Calculations on a substitutional Al impurity at the In site in InGeTe (space group R-3m) (1 in every 8 substituted) with HSE12 yield a theoretical widest gap near the Fermi level of 0.307 eV and a theoretical gap between filled and empty levels of 0.307 eV. Calculations on a neutral vacancy on the Se sublattice (site 3 of 8) in In6SSe8 (space group Cm) (45-atom simulation cell) with HSE06+D3(BJ) (remark: doubtful: the cells may differ in a second way, such as a distortion that only some of them made, so their differences needn't come from the stated change) yield a theoretical widest gap near the Fermi level of 1.126 eV and a theoretical gap between filled and empty levels of 1.126 eV. With r²SCAN, we obtain for a substitutional Te impurity at the I site (3-fold site) in RbBeI3 (rubidium beryllium iodide) (space group C2/m) (1 in every 18 substituted) a theoretical widest gap near the Fermi level of 3.109 eV and a theoretical gap between filled and empty levels of 1.086 eV. Calculations on a neutral Pb vacancy (site 2 of 3) in Pb3SnSe3Te (space group P4mm) (32-atom cell) with HLE17 yield a theoretical widest gap near the Fermi level of 0.683 eV and a theoretical gap between filled and empty levels of 0.000 eV. With CAM-B3LYP, we obtain for a neutral vacancy on the Se sublattice (site 2 of 7) in In7GaSe7S (space group Pm) (32-atom simulation cell) a theoretical widest gap near the Fermi level of 2.948 eV and a theoretical gap between filled and empty levels of 2.948 eV. Experimentally, undoped Li3TaO4 (C2/c) has a smallest direct gap of 4.85 eV (diffuse reflectance). With GGA-PBEsol, we obtain for Pd substituting for Li (site 1 of 3) in β-Li3TaO4 (space group C2/c) (1 in 12) (remark: doubtful) a theoretical widest gap near the Fermi level of 1.254 eV. With HSE12, we obtain for Ba substituting for La in SrLa2O4 (space group Fd-3m) (1 in 8) a theoretical widest gap near the Fermi level of 4.434 eV, a theoretical gap between filled and empty levels of 0.571 eV, a net spin moment of the cell of 1 μB and a largest spin moment on one atom of 0.269 μB. With PBEsol+D3, we obtain for a neutral vacancy on the S sublattice (site 2 of 4) in CdHgSSe (space group Cm) (32-atom simulation cell) a theoretical widest gap near the Fermi level of 0.598 eV and a theoretical gap between filled and empty levels of 0.598 eV. With HSE, we obtain for a neutral vacancy on the F sublattice (site 2 of 2) in Li2PbF6 (lithium lead fluoride) (space group R3) (36-atom simulation cell) a theoretical widest gap near the Fermi level of 2.931 eV, a theoretical gap between filled and empty levels of 1.715 eV, a net spin moment of the cell of 1 μB and a largest spin moment on one atom of 0.201 μB. With HISS, we obtain for In2Ga2P3As (space group P1) a theoretical widest gap near the Fermi level of 1.605 eV and a theoretical gap between filled and empty levels of 1.605 eV. Calculations on CdHg3Te4 (cadmium mercury telluride) (space group I-42m) with HSE yield a theoretical widest gap near the Fermi level of 0.265 eV and a theoretical gap between filled and empty levels of 0.265 eV. Calculations on Cs2MoOBr5 (space group I4mm) with LDA yield a theoretical widest gap near the Fermi level of 0.358 eV and a theoretical gap between filled and empty levels of 0.358 eV. Calculations on pseudo-hollandite TlCr5S8 with B3LYP (remark: not the ground state) yield a theoretical widest gap near the Fermi level of 1.945 eV, a theoretical gap between filled and empty levels of 1.945 eV and a largest spin moment on one atom of 2.928 μB. Calculations on K3Cu3P2 (potassium copper phosphide) (space group R-3m) with r²SCAN yield a theoretical widest gap near the Fermi level of 1.478 eV and a theoretical gap between filled and empty levels of 1.478 eV. When CuAlS2 (I-42d) is measured, the band gap is 3.5 eV (chalcopyrite, direct). With r2SCANh, we obtain for chalcopyrite CuAlS2 a theoretical widest gap near the Fermi level of 3.031 eV and a theoretical gap between filled and empty levels of 3.031 eV. Experimentally, CoSO4 (Pnma) has an ordered moment of 3.8 μB (β, for Co, 4.2 K). With HSE, we obtain for beta-CoSO4 (remark: not the ground state) a theoretical widest gap near the Fermi level of 4.807 eV, a theoretical gap between filled and empty levels of 4.807 eV and a largest spin moment on one atom of 2.698 μB.